Computed values

Na2ZnBr4 [Pnma], -1.5% biaxial strain in the (001) plane by PET-OMat-S (machine-learned potential) => strain energy per atom 0.961 meV atom⁻¹, direction-averaged in-plane stress σip (positive for tension) -0.335 GPa
rhombohedral MgSiPAs [#160] by PBE+D3(BJ) => volume per atom 22 Å^3/atom
L10 titanium aluminide by PBE => in-plane ρ0 × λ (⊥ c) 8.307 10⁻¹⁶ Ω m², ρλ along the c-axis 10.33 10⁻¹⁶ Ω m²
tetragonal Ca₂H₂ClBr [#99], -1% biaxial strain in the (001) plane by PBE+D3(BJ) => a 3.768 Å, length of lattice vector c 7.397 Å, volumetric mass density 3.123 g/cm^3, average nearest-neighbor distance 2.493 Å, shortest H–neighbor distance in the first coordination shell 2.264 Å, distance from H to its farthest first-shell neighbor 2.313 Å
orthorhombic HfSi₂O₆ [#21] by PBE (remark: doubtful) => hole effective mass (harmonic mean over directions) 1.994 m_e
monoclinic NaVPO₅ [#15], spins ferromagnetic by r2SCAN => ΔHf -2.6 eV per atom
hexagonal niobium phosphide (NbP) [#194] by r2SCAN => transverse sound velocity vt of the polycrystalline aggregate 4.121 km s⁻¹, Debye temperature ΘD from the average sound velocity 541.9 K
tetragonal In₃GaP₄ [#121], on the lattice of In3GaSe4 by r2SCAN => average nearest-neighbor distance 2.649 Å, average distance from the P site to its 2 nearest neighbors 2.519 Å
PdNi7Si8 [Pm], -0.5% biaxial strain in the (010) plane by PBE => DOS within ~0.4 eV of EF 0.298 states/eV per atom, strain energy per atom 0.307 meV atom⁻¹, direction-averaged in-plane stress σip (positive for tension) -0.656 GPa
tetragonal PbTi₂NbO₆ [#123] by MACE-MPA-0 (machine-learned potential) => volume per atom 12 Å^3/atom
rhombohedral Zr₃Ge₃N₈ [#146] by HSE06@PBE => calculated smallest direct gap 2.320 eV
trigonal MgZnO₂ [#156], -0.75% biaxial strain in the (11-20) plane by PBE => volume per atom 12 Å^3/atom
antiperovskite Gd₃AlC, +1% biaxial strain in the (001) plane, other dimensions held by CHGNet 0.3.0 (machine-learned potential) => strain energy per atom 2.608 meV atom⁻¹, direction-averaged in-plane stress σip (positive for tension) 1.675 GPa
MoReS4 [C2/m], -1% uniaxial strain along [001] by r2SCAN+D3(BJ) => distance from S to its farthest first-shell neighbor 2.437 Å, ⟨ε⊥⟩ 0.216 %
delafossite copper indium oxide, +2% biaxial strain in the (0001) plane, other dimensions held by PBE => average nearest-neighbor distance 1.954 Å, shortest In–neighbor distance in the first coordination shell 2.235 Å, distance from In to its farthest first-shell neighbor 2.235 Å
monoclinic CaMnSi₃O₈ [#7] by r2SCAN => maximum local spin moment 4.520 μB
monoclinic Sc₂AlN₃ [#12], -3% uniaxial strain along [100] by PBEsol => calculated smallest direct gap 0.908 eV
rhombohedral PbSi₆C₇ [#160], -1% biaxial strain in the (0001) plane by PBEsol => DOS within ~0.4 eV of EF 0.041 states/eV per atom, strain energy per atom 3.687 meV atom⁻¹, direction-averaged in-plane stress σip (positive for tension) -5.210 GPa
trigonal HfZr₂S₅Se [#156] by PET-OMat-S+D3(BJ) (machine-learned potential) => ΔHf -1.6 eV per atom
tetragonal CdVO₃ [#99] by PBEsol => net spin moment 0.1 μB per atom [expt.: CdVO3 (Pnma): net moment 0.2 μB/atom (roughly, at 2 K, by SQUID magnetometry, on a polycrystal)]
trigonal Cu₂ScAlO₄ [#164] by PBE => calculated smallest direct gap 2.269 eV
trigonal CoNiSi [#156] by PBEsol => volumetric mass density 7.731 g/cm^3, average nearest-neighbor distance 2.302 Å, a 3.850 Å, length of lattice vector c 4.877 Å, average distance from the Si site to its 11 nearest neighbors 2.437 Å
CaCu5-type LaCo₅ by PBEsol => volume per atom 14 Å^3/atom [expt.: volume 14.96 Å³/atom (diffraction)]
rhombohedral Mg₂TiHfO₆ [#146] by LDA => volume per atom 10 Å^3/atom
AgBiPCl [Pmn21] by PBE => calculated bandgap energy 0.7 eV
cubic copper(I) oxide (Cu₂O) [#224] by PBE+D3(BJ) => volume per atom 13 Å^3/atom [expt.: volume 12.96 Å³/atom (diffraction)]
RuCrCN [P63mc], at 7.5 GPa by r2SCAN => change in cell volume -2.492 %
trigonal GeBiSb₃Se₇ [#156] by r2SCAN+rVV10 => ΔHf -0.3 eV per atom
rhombohedral Sn₂GeSi₇ [#160] by GFN1-xTB (tight binding) => lowest zone-center optical phonon frequency (negative if imaginary) 32.53 1/cm
tetragonal Zr₂N [#136], +2.4% uniaxial strain along [001] by r2SCAN => DOS within ~0.2 eV of EF 0.461 states/eV per atom, strain energy per atom 9.085 meV atom⁻¹, uniaxial stress (+ tensile, − compressive) 7.496 GPa
monoclinic Pb₂Hg₂SeTe₃ [#8], +1.2% uniaxial strain along [010] by PBE => a 16.05 Å, unit cell dimension b 4.640 Å, length of lattice vector c 7.906 Å, volumetric mass density 7.306 g/cm^3, average nearest-neighbor distance 2.848 Å, shortest Hg–neighbor distance in the first coordination shell 2.714 Å
HfTaFe4 [P63mc], +0.75% biaxial strain in the (0001) plane by PBE => a 4.900 Å, length of lattice vector c 7.898 Å, volumetric mass density 11.79 g/cm^3, average nearest-neighbor distance 2.563 Å, shortest Hf–neighbor distance in the first coordination shell 2.834 Å, distance from Hf to its farthest first-shell neighbor 2.994 Å